Computed values

vacancy-ordered double perovskite Cs2TeBr6 by DFT-r2SCAN => volume 37.6 Å^3/atom [expt.: volume 35.85 Å³/atom (diffraction)]
Ag2CdSiTe4 (I-42m, #121) by r²SCAN+SOC => ΔEf -0.21 eV atom⁻¹
CoPtNi (Imm2, #44) by DFT-r2SCAN => net magnetic moment μ 1.04 Bohr magnetons per atom
ScIrCoGa (F-43m, #216) by MACE-MPA-0 (machine-learned potential) => arithmetic mean of the Voigt and Reuss shear moduli 75.70 GPa, polycrystalline Young's modulus (Hill) 198.4 GPa, elastic modulus C11 250.0 GPa, elastic modulus C12 136.5 GPa, elastic modulus C44 91.83 GPa, Poisson's ratio νH in the Hill approximation 0.310